First-principles data

r2SCAN run on LiAlC (F-43m), carriers: holes, per-atom: 0.1 finished: superconducting Tc at 0.1 holes/atom (r2SCAN) = 0.0 K, superconducting critical temperature Tc at a hole doping of 0.1 per atom (anisotropic theory, r2SCAN) = 0.0 K, r2SCAN λep at a hole doping of 0.1 h⁺/atom = 0.25, logarithmic average phonon frequency ω_log at 0.1 holes per atom in r2SCAN = 50.4 meV
HSE06 run on beryllium silicon nitride (BeSiN2) (Pmc2_1) finished: mean atomic volume = 8.2 Å³ per atom; vs experiment: BeSiN2 (Pna21): volume 8.36 Å³/atom (diffraction)
r2SCAN run on Be3ZnSe4 (P-43m) finished: shear modulus = 47 GPa, Young modulus = 117 GPa
HSE06 run on calcium metatantalate (CaTa2O6) (P-31m) finished: computed electronic band gap = 5.84 eV; vs experiment: CaTa2O6 (phase not stated): band gap 4.0 eV
r2SCAN run on Al2GeO5 (C2/c), temperature: 300 finished: lattice contribution to the thermal conductivity at 300 K, maximized over direction (Boltzmann equation, r2SCAN functional) = 17.39 W m-1 K-1, r2SCAN-BTE orientationally averaged lattice thermal conductivity at 300 K in the isotopically pure limit = 15.82 W m-1 K-1, four-phonon scattering fraction for heat-carrying modes at 300 K from the Boltzmann transport equation with r2SCAN = 2.9 %, phonon mean free path at 50% cumulative lattice thermal conductivity at 300 K (BTE, r2SCAN) = 50.6 nm, a-axis lattice thermal conductivity at 300 K (r2SCAN, phonon BTE) = 15.79 W m-1 K-1, phonon thermal conductivity along b at 300 K from r²SCAN Boltzmann transport calculations = 14.27 W m-1 K-1
r2SCAN run on Nb2TaYO6 (C222_1) finished: mean atomic volume = 12.7 Å³ per atom
r2SCAN run on Fe5Te4 (P4mm) finished: mean atomic volume = 22.8 Å³ per atom
r2SCAN run on CoReSm (Imma) finished: mean atomic volume = 17.8 Å³ per atom
r2SCAN run on Cu2CaSi2 (I4/mmm), spin-orbit: if heavy finished: r2SCAN electron-phonon resistivity at 300 K in the lowest-resistivity direction, including any SOC correction = 6.86 uOhm cm, ρ_max/ρ_min over directions (r2SCAN, SOC-corrected where applicable) = 1.41, phonon-limited resistivity at 77 K from the Ziman formula (r2SCAN, including any spin-orbit correction) = 1.03 uOhm cm, phonon-limited TCR at 300 K (r2SCAN, including any SOC correction) = 0.393 % per K, τ_Drude (300 K, r2SCAN, SOC-corrected where applicable) = 16.2 fs, r²SCAN intraband plasma frequency with spin-orbit coupling correction, if any = 5.95 eV
r2SCAN run on Bi2Ba3TeO9 (P-3c1) finished: mean atomic volume = 16.5 Å³ per atom; vs experiment: volume 16.41 Å³/atom (diffraction)
r²SCAN+rVV10 run on GeAs2Te2 (R-3m) finished: computed electronic band gap = 0.00 eV
r²SCAN+rVV10 run on Zn2AsCl (I-42d) finished: total magnetic moment per atom = 0.00 μ_B/atom
r²SCAN+rVV10 run on Mg11HgAs8 (I41) finished: shear modulus = 24 GPa, Young modulus = 63 GPa
r2SCAN run on Al4GaAg3 (R-3m) finished: mean atomic volume = 16.5 Å³ per atom
r2SCAN run on Ta5Ti3Bi3Ca5O28 (P1) finished: density = 6.84 g/cm³, energy relative to competing phases = 11 meV atom⁻¹, atomisation energy per atom = 6.42 eV/atom
r2SCAN run on URbSbO6 (P4_1) finished: bulk modulus B = 80 GPa
r²SCAN+rVV10 run on GaNaGeAs2 (R3m) finished: formation energy per atom = -0.40 eV/atom
r²SCAN+rVV10 run on IrCoSe3 (012) surface (P2_1/c), spin polarisation off finished: surface energy per unit area = 1.16 J/m2
r²SCAN+rVV10 run on Bi4Te (P3m1) finished: formation energy per atom = -0.06 eV/atom
r2SCAN run on Hf2Te (C2/m) finished: bulk modulus B = 85 GPa
HSE06 run on Mo3Ca2O8 (P6_3mc) finished: computed electronic band gap = 2.78 eV
r²SCAN+U run on V2TiO7 (C2) finished: density = 3.64 g/cm³, energy relative to competing phases = 70 meV atom⁻¹
HSE06 run on Na2MgCd3Al2Te8 (P1) finished: computed smallest valence-to-conduction band separation at the same k-point = 2.24 eV, energy relative to competing phases = 25 meV atom⁻¹
r²SCAN+D4 run on GaGeSe (P-3m1) finished: formation energy per atom = -0.45 eV/atom
r2SCAN run on BaSrF (P4/nmm) finished: transparency bandwidth above the lowest plasmon energy = 0.11 eV, hyperbolic window width ΔE = 0.00 eV, chroma C* = 14, lightness in CIE L*a*b* colour space = 68, CIELAB red–green component = 12, color coordinate b* = -6
r2SCAN run on Heusler SnTiRu2 (Fm-3m) finished: formation energy per atom = -0.65 eV/atom
r²SCAN+rVV10 run on Ga2Ir2NbTaLi2 (R3m) finished: shear modulus = 93 GPa, Young modulus = 241 GPa
r²SCAN+rVV10 run on WB2S4 (R-3m) finished: density = 5.08 g/cm³, energy relative to competing phases = 13 meV atom⁻¹, atomisation energy per atom = 5.42 eV/atom
r²SCAN+rVV10 run on strontium tungstate (SrWO4) (I4_1/amd), (100)-oriented surface finished: ionisation energy = 7.70 eV
r2SCAN run on Be2ThGeN4 (I-42m) finished: computed smallest valence-to-conduction band separation at the same k-point = 2.55 eV
the Bethe-Salpeter equation for an X-ray absorption spectrum (on r²SCAN's bands) run on (S12)(CO2) (P-1) finished: BSE absorption cross-section at the first O K-edge peak = 6.29 Mb
r²SCAN+rVV10 run on tungsten dioxide (WO2) (P6_3/mmc) finished: mean atomic volume = 11.3 Å³ per atom; vs experiment: WO2 (P21/c): volume 11.09 Å³/atom (diffraction)